DFT results

| Compound | Space group | System | Method | Remark | Result | experiment |
|---|---|---|---|---|---|---|
| Ta5W3 | P4/mmm | substitutional lead impurity at the tantalum site (site 3 of 3), 1 of 20 replaced | r2SCAN+SOC | - | substitution energy 2.11 eV | - |
| NbMo2Se2Te4 | P3m1 | neutral molybdenum monovacancy (site 2 of 2), 36-atom supercell, elemental reference states | HSE | doubtful: it includes the strain energy of another functional's geometry | formation energy 3.49 eV | - |
| MnCo5Al4 | P4/mmm | neutral aluminum monovacancy (site 2 of 2), supercell size: 40 atoms | r²SCAN | - | mean outward shift of the defect site's first shell of neighbours -0.042 Å; largest shift of a host atom 0.081 Å | - |
| LiMnPO4 | Cmcm | substitutional iron impurity at the manganese site, 1 of 4 replaced | BEEF-vdW | not the ground state | calculated widest gap near the Fermi level 0.768 eV; calculated gap between filled and empty levels 0.705 eV | - |
| wurtz-kesterite Li2CoSnS4 | - | - | PBEsol+DMFT | - | largest lasting moment of a d shell in the paramagnet 2.811 μB; largest instantaneous moment of a d shell 2.853 μB | - |
| A15 Mo3Si | Pm-3n | Ga substituting for Mo, 1 in 24 | PET-OMat-S (machine-learned potential) | - | substitution energy 1.49 eV | - |
| Zr6MoAg | C2/m | (100) surface, 4.7 Å film | GGA-PBEsol | - | surface energy 1.64 J/m² | - |
| V2ZnN | P63/mmc | (10-10) facet, d_slab = 9.9 Å | HISS | - | density of states within about 0.2 eV of the Fermi level 0.357 states/eV per atom | - |
| CaSn2O5 | Cmcm | neutral oxygen monovacancy (4-fold site), supercell size: 48 atoms | HSE | - | mean outward shift of the defect site's first shell of neighbours 0.006 Å; largest shift of a host atom 0.038 Å | - |
| SrHSBr | P63mc | - | TASK | - | calculated smallest direct gap 6.255 eV | - |
| TaNi9Sb2 | P4/mmm | substitutional niobium impurity at the tantalum site, 1 of 4 replaced | r2SCAN+SOC | doubtful: it includes the strain energy of another functional's geometry | substitution energy 0.31 eV | - |
| La2Ru2Al | Immm | (100) facet, d_slab = 8.0 Å | r2SCAN+SOC | - | calculated band gap 0.00 eV | - |
| Zr3AuC | Cmcm | (110) surface, 12.9 Å film | GGA-PBEsol | - | density of states within about 0.2 eV of the Fermi level 0.695 states/eV per atom | - |
| RhGeO4 | Cmmm | - | GGA-PBEsol | - | bulk modulus 247 GPa | - |
| SnSi7 | P2/m | P substituting for Si (site 5 of 7), 1 in 28 | r²SCAN | - | lattice constant a 6.837 Å; lattice constant b 3.949 Å; lattice constant c 13.02 Å; mean distance from the doped site to its 4 nearest neighbours 2.441 Å; change in volume per atom -0.495 % | - |
| SrSnS2 | P21/m | - | r²SCAN | - | mean electron effective mass 0.32 electron masses | - |
| Sc3RhAl3Si2 | P-62m | - | SevenNet-l3i5 (machine-learned potential) | - | lowest optical phonon at the zone centre (negative if imaginary) 129.5 cm⁻¹ | - |
| YbPdCu4 | F-43m | Pt substituting for Cu, 1 in 16 | r2SCAN+rVV10 | - | substitution energy -1.03 eV | - |
| Pb2CdSeTe2 | C2/m | (110) surface, 8.3 Å film | GGA-PBEsol | - | electron affinity 3.64 eV | - |
| YScAs | P4/nmm | (001) facet, d_slab = 15.5 Å | r2SCAN+SOC | - | work function 2.49 eV | - |
| IrCo2Ni2Al5 | P4mm | (110) facet, d_slab = 8.2 Å | PET-OMat-S (machine-learned potential) | - | surface energy 1.76 J/m² | - |
| MoRu6 | C2/m | (100) surface, 8.4 Å film | r2SCAN+SOC | - | work function 4.38 eV | - |
| post-perovskite MgGeO3 | - | substitutional carbon impurity at the oxygen site (4-fold site), 1 of 30 replaced | HSE | - | calculated widest gap near the Fermi level 2.399 eV; calculated gap between filled and empty levels 2.399 eV; net spin moment of the cell 2 μB | undoped MgGeO3 (Pbca): optical gap = 5.68 eV (polycrystal, 295 K, diffuse reflectance) |
| PbSbO2I | Cmcm | (100) facet, d_slab = 8.6 Å | HSE | - | mean distance to the nearest neighbour 2.381 Å; distance between the film's outermost nuclei 8.790 Å; shortest distance between two atoms 1.960 Å | - |
| NbTi5C6 | P2/m | neutral Nb-on-Ti antisite (site 2 of 3), 24-atom cell, from the pure elements | TM | doubtful: it includes the strain energy of another functional's geometry | formation energy 0.41 eV | - |
| Al3Ga3PAs5 | R3 | - | LDA | doubtful: it includes the strain energy of another functional's geometry | formation energy -0.42 eV per atom | - |
| RbCdBiBr2Cl4 | C2 | - | PET-OMAD-S (machine-learned potential) | - | transverse speed of sound in a polycrystal 1.101 km/s; elastic Debye temperature 113.2 K | - |
| Nb3SnS6 | P6322 | substitutional tantalum impurity at the niobium site (site 2 of 2), 1 of 12 replaced | GFN1-xTB (tight binding) | - | density of states within about 0.4 eV of the Fermi level 0.790 states/eV per atom | - |
| Y2TeSe | P4mm | neutral Se vacancy, 32-atom cell | HSE | - | density of states within about 0.4 eV of the Fermi level 0.415 states/eV per atom | - |
| Hf5Fe4Pd | P4/mmm | (101) facet, d_slab = 12.1 Å | r²SCAN | - | work function 3.94 eV | - |
| Cs2PbSbH | P21/m | (010) facet, d_slab = 13.9 Å | GGA-PBEsol | - | surface energy 0.32 J/m² | - |
| BaInTaO5 | - | (110) film, about 11 Å thick (on the ordered crystal's own axes) | HSE | - | calculated smallest direct gap 4.239 eV | - |